Computed values

At the MS0 level, Ru3Sn2Si (Cmmm) shows an average volume per atom of 15 Å^3/atom.
At the hybrid DFT (HSE06) level, LiNaZnS2 (C2/c) shows an average volume per atom of 22 Å^3/atom.
At the TM level, Ag2B2SSe3 (C2) shows an average volume per atom of 18 Å^3/atom.
At the Stillinger-Weber (force field) level, zinc-blende CdTe (F-43m) (under uniaxial strain of +1.5% in the [110] direction) shows an average volume per atom of 34 Å^3/atom. As measured, unstrained CdTe (F-43m) has a volume of 34.01 Å³/atom (diffraction).
At the DFT-PBEsol level, NbVFe (Imma) (-1.2% biaxial strain in the (010) plane) shows an average volume per atom of 13 Å^3/atom.
According to Stillinger-Weber (force field), CdHg4Se5 (Imm2) has an average volume per atom of 28 Å^3/atom.
According to r²SCAN0, Cs2Pb2O3 (R-3m) has an average volume per atom of 27 Å^3/atom.
At the hybrid DFT (HSE06) level, Li3SbSe4 (I-42m) shows an average volume per atom of 25 Å^3/atom.
At the PET-OMAD-S (machine-learned potential) level, Ba2LuVO6 (Fm-3m) shows an average volume per atom of 14 Å^3/atom.
According to r²SCAN+D3(BJ), A15 V3Sn (Pm-3n) has an average volume per atom of 15 Å^3/atom. Experimentally, V3Sn (Pm-3n) has a volume of 15.44 Å³/atom (diffraction).
At the PET-MAD-S 1.6 (machine-learned potential) level, Ga2Al2N3As (P3m1) (+1% biaxial strain in the (0001) plane) shows an average volume per atom of 13 Å^3/atom.
At the DFT (r2SCAN) level, Hg6SSe4Te (P3m1) shows an average volume per atom of 30 Å^3/atom.
At the hybrid DFT (HSE06) level, rock-salt HfC (Fm-3m) (+1% uniaxial strain along [110]) shows an average volume per atom of 13 Å^3/atom.
According to AM05, TiTaMo6 (Amm2) has an average volume per atom of 15 Å^3/atom.
According to PET-OMAD-S (machine-learned potential), LiO8 (C2) (-2.4% equibiaxial strain in (001)) has an average volume per atom of 10 Å^3/atom.
At the DFT (LDA) level, BaMgSi (Pnma) shows an average volume per atom of 26 Å^3/atom. Measurements on BaMgSi (P4/nmm) find a volume of 27.88 Å³/atom (diffraction).
At the DFT (r2SCAN) level, Sn9Si (R3m) (+2% equibiaxial strain in (0001)) shows an average volume per atom of 35 Å^3/atom.
According to B3LYP+SOC, HgMg3Se3Te (P3m1) has an average volume per atom of 30 Å^3/atom.
At the SevenNet-l3i5 (machine-learned potential) level, BeCd3Te4 (P-43m) shows an average volume per atom of 33 Å^3/atom.
According to CHGNet 0.3.0+D3(BJ) (machine-learned potential), ZrSe2 (R-3m) (at 4 GPa) has an average volume per atom of 23 Å^3/atom.
According to DFT (LDA), Al4N3P (P3m1) (at 12 GPa) has an average volume per atom of 11 Å^3/atom.
According to DFT-PBEsol, BaClBr (P4/nmm) has an average volume per atom of 34 Å^3/atom.
According to SOGGA, Mg2Zn5Te7 (R3m) has an average volume per atom of 29 Å^3/atom.
At the BEEF-vdW level, delafossite CuFeO2 (R-3m) shows an average volume per atom of 12 Å^3/atom. As measured, CuFeO2 (R-3m) has a volume of 11.41 Å³/atom (diffraction).